Formula	Space group	Case	Method	Result	experiment
TaS₂	R3̄m	-	r2SCAN+rVV10	cell volume per atom 19.9 Å3/atom	TaS2 (Fmm2): volume = 35.06 Å³/atom (diffraction)
Cd₃SrF₈	Pm3̄m	under 8 GPa	PBEsol	a 5.366 Å; volumetric mass density 6.200 g/cm3; average nearest-neighbor distance 2.310 Å; d_min(F–first shell) 2.303 Å; maximum distance from F to its first-shell neighbors 2.755 Å; volume change -6.616 %	-
AgScC₂	P4/nmm	under 6 GPa	PET-MAD-S 1.6 (machine-learned potential)	cell volume per atom 12.3 Å3/atom	-
theta-Al₂O₃	C2/m	ε_biax = -3% in the (001) plane	PBE+D3	average electron effective mass 0.40 m0	-